Calculated properties

Al2AsBP2 (P3m1, #156)
functional: r2SCAN
formation energy from the elements: -0.4 eV atom⁻¹

SiSe2 (C2/c)
functional: r2SCAN
formation energy from the elements: -0.3 eV atom⁻¹
experiment: SiSe2 (Ibam): formation enthalpy -180 kJ/mol (298 K, thermochemical tables)

ordered W0.5Mo0.5N (P-6m2, #187)
functional: RPA@r2SCAN
formation energy from the elements: -0.2 eV atom⁻¹

Rh2Au (P-3m1)
functional: HSE06
remark: doubtful: it includes the strain energy of another functional's geometry
formation energy from the elements: 0.1 eV atom⁻¹

Al5PSb4 (I-4)
functional: optB88-vdW
remark: doubtful: it includes the strain energy of another functional's geometry
formation energy from the elements: -0.3 eV atom⁻¹

Ti3VC2N2 (R-3m)
functional: PET-OMAD-S (machine-learned potential)
formation energy from the elements: -1.4 eV atom⁻¹

As2Br2MoW (P3m1, #156)
functional: rev-vdW-DF2
formation energy from the elements: -0.2 eV atom⁻¹

CrRu6Sn (P4/mmm, #123)
functional: rVV10
formation energy from the elements: 0.2 eV atom⁻¹

Hf2P2PdRu (Ama2, #40)
functional: PBEsol
formation energy from the elements: -0.8 eV atom⁻¹

Ge6H22N2O6P2 (P21/c)
functional: rVV10
formation energy from the elements: -0.5 eV atom⁻¹

Al6CoCu2Ir (P3m1, #156)
functional: mBEEF
remark: doubtful: it includes the strain energy of another functional's geometry
formation energy from the elements: -0.6 eV atom⁻¹

NbSn4 (I-42m, #121)
functional: r2SCAN
formation energy from the elements: 0.1 eV atom⁻¹

As2CuGa3Se2 (P-4m2, #115)
functional: TM
formation energy from the elements: -0.3 eV atom⁻¹

C3GeSi10 (R3m, #160)
functional: PBEsol
formation energy from the elements: 0.3 eV atom⁻¹

CsTlSnF6 (P312)
functional: LDA
remark: doubtful: it includes the strain energy of another functional's geometry
formation energy from the elements: -2.6 eV atom⁻¹

Cd7HgSe7Te (P3m1, #156)
functional: HSE06
remark: doubtful: it includes the strain energy of another functional's geometry
formation energy from the elements: -0.7 eV atom⁻¹

CaMgTeSO8 (P3m1)
functional: LDA
remark: doubtful: it includes the strain energy of another functional's geometry
formation energy from the elements: -2.1 eV atom⁻¹

Mn3FeCoGe3 (P6322)
functional: r2SCAN
remark: doubtful: it includes the strain energy of another functional's geometry
formation energy from the elements: -0.1 eV atom⁻¹

GaAl3SbPAs2 (Imm2), Imm2 order with 50% unlike pairs
functional: PET-MAD-S 1.6+D3(BJ) (machine-learned potential)
formation energy from the elements: -0.4 eV atom⁻¹

LiO8P3 (C2/m, #12)
functional: SevenNet-0 (machine-learned potential)
formation energy from the elements: -2.0 eV atom⁻¹

Al2N2NbV3 (P3m1, #156)
functional: PBEsol
formation energy from the elements: -0.9 eV atom⁻¹

NbSe2 (niobium diselenide) (Pa-3, #205)
functional: MACE-MPA-0 (machine-learned potential)
remark: doubtful: it includes the strain energy of another functional's geometry
formation energy from the elements: -0.4 eV atom⁻¹

Mg3ZnGe8O20 (Pm)
functional: LDA
remark: doubtful: it includes the strain energy of another functional's geometry
formation energy from the elements: -2.2 eV atom⁻¹

Ca2MgO3 (P-3m1, #164)
functional: RPA@r2SCAN
remark: doubtful: it includes the strain energy of another functional's geometry
formation energy from the elements: -3.1 eV atom⁻¹

AlNbRh4 (F-43m, #216)
functional: RPA@r2SCAN
formation energy from the elements: -0.2 eV atom⁻¹

Hg4Mg4S7Se (P3m1, #156)
functional: PBEsol+D3(BJ)
remark: doubtful: it includes the strain energy of another functional's geometry
formation energy from the elements: -0.8 eV atom⁻¹

AsS2 (R-3m, #166)
functional: HSE06+D3(BJ)
formation energy from the elements: 0.0 eV atom⁻¹

In4S2SeTe3 (Imm2, #44)
functional: MACE-MPA-0 (machine-learned potential)
formation energy from the elements: -0.2 eV atom⁻¹

Pd3Sn7 (Im-3m, #229)
functional: TM
formation energy from the elements: -0.4 eV atom⁻¹

LaLuMgO4 (Aem2, #39)
functional: AM05
remark: doubtful: it includes the strain energy of another functional's geometry
formation energy from the elements: -3.2 eV atom⁻¹

Ga2B3NP4 (R3m)
functional: revTPSS
remark: doubtful: it includes the strain energy of another functional's geometry
formation energy from the elements: 0.1 eV atom⁻¹

CrHf4N4 (I4/m, #87)
functional: BEEF-vdW
formation energy from the elements: -1.3 eV atom⁻¹